formula	symmetry	system	functional	remark	result	measured
monoclinic Cr8Co6PdPt	P2/m, no. 10	-	PBEsol+DMFT	-	theoretical band gap 0.00 eV	-
trigonal CoNi4Al5	P3m1, no. 156	at p = 2 GPa	AM05	-	net spin moment 0.11 μ_B/atom	-
hexagonal Zr6FeGaSn	P-6, no. 174	-	DFT-PBEsol	-	density of states within about 0.2 eV of the Fermi energy 1.115 states/eV per atom	-
trigonal SrAg2SeTe	P3m1, no. 156	biaxial ε_∥ = +1.5%, (10-10) plane	DFT-PBEsol	-	elastic strain energy 2.786 meV/atom; mean in-plane normal stress in the tension-positive convention 1.136 GPa	-
monoclinic AgAuCl4 (silver tetrachloroaurate)	C2/m, no. 12	-	HSE06+D3(BJ)	-	theoretical band gap 1.70 eV	-
tetragonal WPt7	I4/mmm, no. 139	-	EAM (force field)	-	bulk modulus 242 GPa	-
Ta3Ti3In2	I4mm	-	MACE-MPA-0 (machine-learned potential)	-	mean atomic volume 18.5 Å³ per atom	-
triclinic C4H5N3Te	P-1, no. 2	-	r²SCAN+D3(BJ)	doubtful	hole conductivity effective mass (directional harmonic mean) 2.472 m₀	-
triclinic C14H12N2S4	P-1, no. 2	-	DFT (LDA)	doubtful: it includes the strain energy of another functional's geometry	formation energy -0.04 eV atom⁻¹	-
rhombohedral Y4Zn2Al	R-3m, no. 166	-	DFT-PBEsol	-	elastic tensor component C33 98.80 GPa; elastic tensor component C44 25.10 GPa; polycrystalline Poisson's ratio ν (Hill average) 0.295; longitudinal wave velocity of the polycrystalline aggregate 4.100 km/s; transverse wave speed c_T in a polycrystalline solid 2.209 km/s; θ_D^el 254.2 K	-
trigonal FrKNaP	P-3m1, no. 164	-	r²SCAN+D3(BJ)+SOC	doubtful: it relaxed to a cell whose proportions differ from the given one's by over 8%	formation energy -0.39 eV atom⁻¹	-
tetragonal W3CrO12	I4mm, no. 107	-	DFT (LDA)	-	formation energy -2.29 eV atom⁻¹	-
cubic Rb2LiCdF6	Fm-3m, no. 225	biaxial ε_∥ = +1%, (001) plane	DFT-r2SCAN	-	density of states within about 0.2 eV of the Fermi energy 0.734 states/eV per atom; elastic strain energy 0.419 meV/atom; mean in-plane normal stress in the tension-positive convention 0.702 GPa	-
monoclinic KAgHgS2	C2/m, no. 12	-	DFT-HSE06	-	theoretical minimum vertical band gap 1.213 eV	-
tetragonal Sr2CuGaO3S	P4/nmm, no. 129	-	DFT-PBEsol	-	theoretical band gap 0.77 eV	band gap = 2.43 eV (powder, diffuse reflectance)
La2Ru4GeSb3	P-4m2	-	mBEEF	-	mean atomic volume 20.5 Å³ per atom	-
tetragonal TaPd2In	P4/mmm, no. 123	-	DFT-HSE06	without LO-TO splitting	highest-frequency Γ mode without LO–TO splitting 182 cm-1	-
tetragonal CsLaSn2O6	P4/mmm, no. 123	-	DFT-PBEsol	doubtful	hole conductivity effective mass (directional harmonic mean) 2.035 m₀	-
InGaAl3Sb5	Cm	-0.8% biaxial strain in the (001) plane	DFT-PBEsol	-	mean atomic volume 29.9 Å³ per atom	-
Pd2NiGa	P4/mmm	-	MS-B86bl	-	net spin moment 0.20 μ_B/atom	-
GaAlPAs	P3m1	+1.5% biaxial strain in the (0001) plane	DFT-PBEsol	without LO-TO splitting	highest-frequency Γ mode without LO–TO splitting 404 cm-1	-
monoclinic Sc6SnGeSe4	C2/m, no. 12	-	DFT-HSE06	doubtful: it includes the strain energy of another functional's geometry	formation energy -1.44 eV atom⁻¹	-
trigonal Ca3HfMn2O9	P-3m1, no. 164	at the lattice parameters of Sr3HfMn2O9	rSCAN	-	hole conductivity effective mass (directional harmonic mean) 1.326 m₀; largest atomic spin magnetic moment 2.740 μB	-
tetragonal CaPb2Se3	I4/mmm, no. 139	at the lattice parameters of CaPb2S3	PBE0	-	theoretical band gap 1.73 eV	-